## ordered Hg0.2Zn0.8Te in #82
HSE06@PBE results
calculated minimum direct band gap: 1.577 eV

## YTaO4 in #119
HSE06@PBE results
calculated minimum direct band gap: 4.854 eV
measured: YTaO4 (C2/c): optical gap 5.0 eV (single crystal, absorption edge from Tauc plots of polarized transmittance)

## SnWS4 in #187
PBE0 results
remark: doubtful: the step to a band edge, which was taken from another method's bands, may not hold here
calculated minimum direct band gap: 2.254 eV

## ordered Ge0.75Si0.25O2 in #10
LDA results
calculated minimum direct band gap: 2.134 eV